Measurements on SnCd2O4 (Pbam) find a volume of 12.51 Å³/atom (diffraction). According to DFT-r2SCAN, Sr2PbO4-type SnCd2O4 has a cell volume per atom of 12.7 Å3/atom. In the lab, Ni2USi2 (I4/mmm) shows a volume of 15.01 Å³/atom (diffraction). At the DFT-r2SCAN level, Ni2USi2 [I4/mmm] shows a cell volume per atom of 14.9 Å3/atom. According to DFT-r2SCAN, Mo15Cs3Te17 [P63/m] has a cell volume per atom of 29.1 Å3/atom. According to r2SCAN+rVV10, YCa4Te5 [I4/mmm] has a cell volume per atom of 31.1 Å3/atom. At the r2SCAN+rVV10 level, Cu2BeGeTe4 [I-4] shows a cell volume per atom of 25.3 Å3/atom. According to r2SCAN+rVV10, MgTeO4 [P2/c] has a cell volume per atom of 10.9 Å3/atom. At the r2SCAN+rVV10 level, In2Ca3Cl8 [R-3m] shows a cell volume per atom of 31.6 Å3/atom. According to DFT-r2SCAN, PdLu2O4 [Cmce] has a cell volume per atom of 12.7 Å3/atom. At the DFT-HSE06 level, Sn3Bi2Se6 [R-3m] shows a cell volume per atom of 28.8 Å3/atom. At the rev-vdW-DF2 level, TaS5 [P21/m] shows a cell volume per atom of 21.2 Å3/atom. When Ni3(AsO4)2 (Cmce) is measured, the volume is 10.51 Å³/atom (diffraction). At the r2SCAN+U level, Ni3(AsO4)2 [Cmce] shows a cell volume per atom of 10.5 Å3/atom. In the lab, BiLiO2 (Ibam) shows a volume of 14.51 Å³/atom (diffraction). At the vdW-DF3-opt2 level, BiLiO2 [P4/nmm] shows a cell volume per atom of 13.9 Å3/atom. At the r2SCAN+rVV10 level, Nb5Te8 [C2/m] shows a cell volume per atom of 25.6 Å3/atom. According to DFT-PBEsol, CrBi11F36 [C2] has a cell volume per atom of 12.9 Å3/atom. Experimentally, BiCa2 (I4/mmm) has a volume of 30.71 Å³/atom (diffraction). At the r2SCAN+rVV10 level, BiCa2 [I4/mmm] shows a cell volume per atom of 32.6 Å3/atom. At the DFT-r2SCAN level, HgAg2SiSe3S [Cm] shows a cell volume per atom of 24.8 Å3/atom. In experiments on Cu8Rb3Se6 (C2/m), the volume is 21.53 Å³/atom (diffraction). At the r2SCAN+rVV10 level, Cu8Rb3Se6 [C2/m] shows a cell volume per atom of 20.7 Å3/atom. At the DFT-r2SCAN level, Ag9Cu11 [Cm] shows a cell volume per atom of 14.1 Å3/atom. At the r2SCAN+rVV10 level, ErAgS2 [I41md] shows a cell volume per atom of 21.1 Å3/atom. According to DFT-r2SCAN, Sn5GaMn6Sc [P-6m2] has a cell volume per atom of 18.2 Å3/atom. According to DFT-r2SCAN, Ga2Ca2GeO7 [P-421m] has a cell volume per atom of 13.4 Å3/atom. According to DFT-r2SCAN, Pt2Mo-type Ni2Mo has a cell volume per atom of 12.0 Å3/atom. When NbTe2 (C2/m) is measured, the volume is 26.20 Å³/atom (diffraction). According to rev-vdW-DF2, 2H-NbTe2 [P63/mmc] has a cell volume per atom of 26.8 Å3/atom. At the DFT-HSE06 level, Sn2CdMgP4 [I-4] shows a cell volume per atom of 25.2 Å3/atom. At the DFT-r2SCAN level, Co3Fe2Th [Cmmm] shows a cell volume per atom of 14.8 Å3/atom. According to HSE06+D3, ordered InSb0.75As0.25 [P-43m] has a cell volume per atom of 31.8 Å3/atom. In experiments on SnIrZr (P-62m), the volume is 18.88 Å³/atom (diffraction). At the DFT-r2SCAN level, SnIrZr [P-62m] shows a cell volume per atom of 19.3 Å3/atom. According to r2SCAN+D4, SiSe [Pnma] has a cell volume per atom of 21.9 Å3/atom. At the r2SCAN+rVV10 level, TmSm3O6 [Ia-3] shows a cell volume per atom of 15.6 Å3/atom. According to DFT-r2SCAN, Cu7RbSb8F48 [Fm-3m] (non-spin-polarized) has a cell volume per atom of 17.5 Å3/atom. According to DFT-r2SCAN, IrY15Si16 [Cmm2] has a cell volume per atom of 21.3 Å3/atom. Experimentally, SnNiSc (Pnma) has a volume of 18.03 Å³/atom (diffraction). At the DFT-r2SCAN level, SnNiSc [P-62m] shows a cell volume per atom of 17.5 Å3/atom.